Calculated properties

As measured, unstrained CsI (Pm-3m) has a highest zone-centre phonon of 63.71 cm⁻¹ (measured phonon dispersion). At the PBEsol level, CsI (Fm-3m) (+3% (001) biaxial strain, out-of-plane dimension fixed) (remark: without LO-TO splitting) shows a highest-frequency Γ mode without LO–TO splitting of 64 1/cm. In the lab, SiC (3-layer polytype, F-43m) shows a highest zone-centre phonon of 795 cm⁻¹ (Raman). According to PBE, 2H-SiC (P63mc) (remark: without LO-TO splitting) has a highest-frequency Γ mode without LO–TO splitting of 817 1/cm. At the PET-OMat-S (machine-learned potential) level, TiTaCN (P3m1) (remark: without LO-TO splitting) shows a highest-frequency Γ mode without LO–TO splitting of 659 1/cm. At the PBEsol level, ZrTi2 (P6/mmm) (remark: without LO-TO splitting) shows a highest-frequency Γ mode without LO–TO splitting of 190 1/cm. At the rigid-ion Morse (force field) level, MgZnO2 (P-4m2) (+1% (001) biaxial strain) (remark: without LO-TO splitting) shows a highest-frequency Γ mode without LO–TO splitting of 596 1/cm. According to SevenNet-l3i5 (machine-learned potential), LiScNbS4 (P2/m) (remark: without LO-TO splitting) has a highest-frequency Γ mode without LO–TO splitting of 354 1/cm. According to MACE-MPA-0 (machine-learned potential), Hf5NbN6 (C2/m) (remark: without LO-TO splitting) has a highest-frequency Γ mode without LO–TO splitting of 499 1/cm. At the r²SCAN level, CdSnSeTe (P3m1) (remark: without LO-TO splitting) shows a highest-frequency Γ mode without LO–TO splitting of 149 1/cm. At the LDA level, CdCl2-type CoCl2 (remark: without LO-TO splitting) shows a highest-frequency Γ mode without LO–TO splitting of 263 1/cm. At the PET-OMat-S (machine-learned potential) level, a 2D slab of FeTe (remark: without LO-TO splitting) shows a highest-frequency Γ mode without LO–TO splitting of 274 1/cm. According to PBEsol, LaScAl2O6 (P-3m1) (remark: without LO-TO splitting) has a highest-frequency Γ mode without LO–TO splitting of 840 1/cm. According to MACE-MPA-0 (machine-learned potential), CaHfTa2O8 (P2) (remark: without LO-TO splitting) has a highest-frequency Γ mode without LO–TO splitting of 813 1/cm. At the PBEsol level, NiAgCu2 (P-3m1) (remark: without LO-TO splitting) shows a highest-frequency Γ mode without LO–TO splitting of 272 1/cm. According to PBE, B2PSb (P3m1) (remark: without LO-TO splitting) has a highest-frequency Γ mode without LO–TO splitting of 733 1/cm. At the PET-OMat-S (machine-learned potential) level, BaCaCd4Sb4 (P2/m) (remark: without LO-TO splitting) shows a highest-frequency Γ mode without LO–TO splitting of 142 1/cm. At the PET-OMat-S (machine-learned potential) level, HfZr2SiO8 (I-42m) (remark: without LO-TO splitting) shows a highest-frequency Γ mode without LO–TO splitting of 816 1/cm. At the PET-OMat-S (machine-learned potential) level, CeCo2SnGe (I4mm) (remark: without LO-TO splitting) shows a highest-frequency Γ mode without LO–TO splitting of 280 1/cm. Experiment gives TiO2 (rutile, P42/mnm) a highest zone-centre phonon of 826 cm⁻¹ (B2g, highest Raman-active mode). According to PET-MAD-S 1.6+D3(BJ) (machine-learned potential), TiO2 (P4_2/nmc) (remark: without LO-TO splitting) has a highest-frequency Γ mode without LO–TO splitting of 673 1/cm. According to PBE, a sheet of MoSeTe (+0.75% uniaxial strain in its plane, at right angles to a shortest lattice vector) (remark: without LO-TO splitting) has a highest-frequency Γ mode without LO–TO splitting of 314 1/cm. At the MACE-MPA-0 (machine-learned potential) level, a 2D slab of GeSSe (ε_biax = -2% in plane) (remark: without LO-TO splitting) shows a highest-frequency Γ mode without LO–TO splitting of 318 1/cm. According to PET-OMat-S (machine-learned potential), Ti2SiGe (P2/m) (-1.2% uniaxial strain along [100]) (remark: without LO-TO splitting) has a highest-frequency Γ mode without LO–TO splitting of 354 1/cm. At the SevenNet-l3i5 (machine-learned potential) level, IrRh2NiAl4 (Pmm2) (remark: without LO-TO splitting) shows a highest-frequency Γ mode without LO–TO splitting of 367 1/cm. According to PET-OMat-S (machine-learned potential), TiWNb5Ru7 (Amm2) (remark: without LO-TO splitting) has a highest-frequency Γ mode without LO–TO splitting of 256 1/cm. At the vdW-DF2 level, SnFCl (P4/nmm) (remark: without LO-TO splitting) shows a highest-frequency Γ mode without LO–TO splitting of 279 1/cm. According to PBEsol, CuAl (P4/mmm) (remark: without LO-TO splitting) has a highest-frequency Γ mode without LO–TO splitting of 264 1/cm. At the MACE-MPA-0 (machine-learned potential) level, Ti2GaAl (P4/mmm) (+2.25% (001) biaxial strain) (remark: without LO-TO splitting) shows a highest-frequency Γ mode without LO–TO splitting of 287 1/cm. At the CHGNet 0.3.0 (machine-learned potential) level, TaMn2 (P6_3/mmc) (+1.6% (0001) biaxial strain) (remark: without LO-TO splitting) shows a highest-frequency Γ mode without LO–TO splitting of 184 1/cm. At the PBEsol level, a 2D slab of MoSSe (ε_biax = +1.5% in plane) (remark: without LO-TO splitting) shows a highest-frequency Γ mode without LO–TO splitting of 421 1/cm. At the PET-MAD-S 1.6 (machine-learned potential) level, L10 TiGa (P4/mmm) (-1.2% (001) biaxial strain) (remark: without LO-TO splitting) shows a highest-frequency Γ mode without LO–TO splitting of 271 1/cm. According to PET-OMat-S (machine-learned potential), InAl2N3 (P3m1) (+3% uniaxial strain along [11-20]) (remark: without LO-TO splitting) has a highest-frequency Γ mode without LO–TO splitting of 758 1/cm. At the PET-OMAD-S (machine-learned potential) level, AgBiV2O7 (C2) (remark: without LO-TO splitting) shows a highest-frequency Γ mode without LO–TO splitting of 880 1/cm. In the lab, SrCrO4 (P21/c) shows a highest zone-centre phonon of 970 cm⁻¹ (single crystal, Raman spectroscopy). At the PBEsol level, SrCrO4 (I41/amd) (remark: without LO-TO splitting) shows a highest-frequency Γ mode without LO–TO splitting of 931 1/cm.